First-principles data

DFT (r2SCAN) run on claudetite II (arsenic trioxide) finished: electronic permittivity by r2SCAN = 3.67
DFT (r2SCAN) run on LaS3Sb (P2_1/c) finished: electronic permittivity by r2SCAN = 7.05
DFT (r2SCAN) run on Ba3Ge2Sb4 (P21/c) finished: electronic permittivity by r2SCAN = 12.06
DFT (r2SCAN) run on Ag2Ga2SeTe3 (C2) finished: electronic permittivity by r2SCAN = 9.43
DFT (r2SCAN) run on CuO2Tm (R-3m) finished: electronic permittivity by r2SCAN = 4.68
DFT (r2SCAN) run on AgIn5Se8 (P-42m) finished: electronic permittivity by r2SCAN = 7.11
DFT (r2SCAN) run on ordered ZnTe0.25S0.75 (R3m) finished: electronic permittivity by r2SCAN = 6.15
DFT (r2SCAN) run on Bi4Na2O7 (C2/c) finished: electronic permittivity by r2SCAN = 4.26
DFT (r2SCAN) run on BeHgS2 (I-42d) finished: electronic permittivity by r2SCAN = 6.67
DFT (r2SCAN) run on hexagonal YGaO3 (P63cm) finished: electronic permittivity by r2SCAN = 3.90
DFT (r2SCAN) run on SiTe3Tl3 (P-1) finished: electronic permittivity by r2SCAN = 11.25
DFT (r2SCAN) run on antifluorite magnesium silicide finished: electronic permittivity by r2SCAN = 12.77; vs measured: electronic permittivity = 13.3 (300 K, quoted from Madelung's handbook)
DFT (r2SCAN) run on CuPt-ordered Ga0.5Al0.5As finished: electronic permittivity by r2SCAN = 9.72
DFT (r2SCAN) run on ordered In0.75Al0.25P (I-42m) finished: electronic permittivity by r2SCAN = 8.93
DFT (r2SCAN) run on Ge2O7Sr3 (I4/mmm) finished: electronic permittivity by r2SCAN = 3.93
DFT (r2SCAN) run on BiS6Sb3 (Pmn2_1) finished: electronic permittivity by r2SCAN = 11.46
DFT (r2SCAN) run on Ga2MgN4Si (Pmn2_1) finished: electronic permittivity by r2SCAN = 4.69
DFT (r2SCAN) run on ordered In0.75Al0.25N (Pmn2_1) finished: electronic permittivity by r2SCAN = 6.52
DFT (r2SCAN) run on CNAS (Al3Ca3NbO14Si2) finished: electronic permittivity by r2SCAN = 3.16
DFT (r2SCAN) run on BeAl2SiN4 (Pc) finished: electronic permittivity by r2SCAN = 4.23
DFT (r2SCAN) run on Y3ScS6 (R-3) finished: electronic permittivity by r2SCAN = 5.77
DFT (r2SCAN) run on CaMg2P2 (P-3m1) finished: electronic permittivity by r2SCAN = 7.01
DFT (r2SCAN) run on Ca2Hf7O16 (R-3) finished: electronic permittivity by r2SCAN = 4.23
DFT (r2SCAN) run on wurtzite-stannite copper zinc germanium sulfide (Pmn2_1) finished: electronic permittivity by r2SCAN = 7.74; vs measured: Cu2ZnGeS4 (phase not stated): electronic permittivity = 6.3 (Sellmeier extrapolation to infinite wavelength, spectroscopic ellipsometry)